tetragonal PtS (space group P42/mmc); r2SCAN+rVV10; shear modulus G: 34 GPa; elastic modulus: 95 GPa
hexagonal BaAg4Al (space group P-6m2), (10-10) facet; r2SCAN meta-GGA; surface formation energy: 0.72 J m-2
hexagonal ZrBr2 (space group P63/mmc), temperature: 900, bands: hse06, carriers: holes, doping: 19; perturbation theory (r2SCAN); electronic dielectric constant supplied to AMSET: 9.2
Ca3YCu4O8 (space group I4/mmm); r2SCAN meta-GGA; site magnetic moment (max.): 0.23 μ_B; magnetization: 0.00 T; absolute spin polarisation at the Fermi level: 0.00 %; lowest energy among non-FM spin configurations, referenced to FM: -7 meV per magnetic atom
rhombohedral Ru4AlSi3 (space group R-3m); r2SCAN meta-GGA; formation energy from the elements: -0.73 eV atom⁻¹
rhombohedral Hg3CdBr8 (space group R-3m); r2SCAN+rVV10; magnetic moment per atom: 0.00 μ_B/atom
cubic Zr3NbNi2 (space group Fd-3m); r2SCAN meta-GGA; K0: 137 GPa
tetragonal HfTi3Nb4 (space group P-4m2); DFT (PBEsol); shear modulus G: 23 GPa; elastic modulus: 65 GPa
Ni2SiO4 spinel, temperature: 300; Boltzmann equation in PET-OMat, on a structure that the potential relaxed and DFT didn't; average fractional linewidth Γ/ω at T = 300 K from the phonon BTE with an ML potential: 1.08 %; relative coherence contribution to the lattice thermal conductivity at 300 K (BTE, machine-learned potential): 1.89 %; 4ph share of the total scattering rate of heat-carrying phonons at 300 K (phonon BTE with an ML potential): 3.4 %; phonon MFP at 50% of cumulative κL at 300 K from the Boltzmann transport equation with an MLIP: 92.4 nm
hexagonal YNiCu4 (space group P-6m2); r2SCAN meta-GGA; volume: 14.2 Å³ per atom
Ca5Ga6O14 (space group Cmc21), (111) surface; r2SCAN meta-GGA; surface formation energy: 1.10 J m-2
SrB2O4 (space group R-3c); r2SCAN, of the electrons alone, at long wavelengths; n_max − n_min: 0.115; refractive index: 1.626 [observed: SrB2O4 (Pbcn): refractive index = 1.65 (powder, at 589 nm, middle principal value, grain immersion)]
tetragonal Al2CS (space group I-42d), wavelength: 355, thickness: 2000, diameter: 80, bias: 5, gap: HSE06, bands: semilocal; HSE06, without spin-orbit coupling; theoretical absorber energy bandgap (Eg) in the photodiode: 2.52 eV
cubic Nb12SnGe3 (space group Fm-3); DFT-LDA; formation energy from the elements: -0.30 eV atom⁻¹
trigonal BiMg2AlTe2 (space group P3m1), start: r²SCAN, carriers: holes; G₀W₀@r2SCAN; hole mass mh at the G_0W_0 level (min. over directions): 0.10 m₀; assured hole density-of-states effective mass (G0W0): 0.45 m₀; G0W0 Fermi surface complexity factor for holes: 4.8; assured Fermi surface complexity factor for holes from G0W0: 4.8
PbBi6O12 (space group P-1); r2SCAN meta-GGA; K0: 71 GPa
Sn27O52 (space group P2/m), gap: G0W0, wavelength: 589, thickness: 500; G₀W₀@r2SCAN; theoretical G0W0 band gap used for the scissor correction of the spectrum: 1.93 eV; theoretical G₀W₀ gap: 1.93 eV
Bi2Ir2Te3 (space group R-3m); r2SCAN+D4; theoretical band-gap energy: 0.00 eV
trigonal Zn4GaAl7 (space group P3m1); isotropic Eliashberg theory in r2SCAN; isotropic Eliashberg Tc: 1.5 K
tetragonal SiC3 (space group P42/nmc); HSE06 hybrid DFT; theoretical band-gap energy: 2.28 eV
tetragonal Al4SnGeTe2 (space group I-42m), wavelength: 248; HSE06 with independent particles; optical absorption coefficient at 248 nm (HSE06 bands): 160.03 per μm; HSE06 high-frequency dielectric constant in the independent-particle approximation: 9.70
trigonal Cu3ScGa2O6 (space group P-3m1); r2SCAN+U; volume: 11.5 Å³ per atom
Cs3Mo2N5 (space group R-3c), (01-12) surface; r2SCAN meta-GGA; surface formation energy: 0.65 J m-2
SrCaYInTe4 (space group P2/m); r2SCAN meta-GGA; formation energy from the elements: -1.56 eV atom⁻¹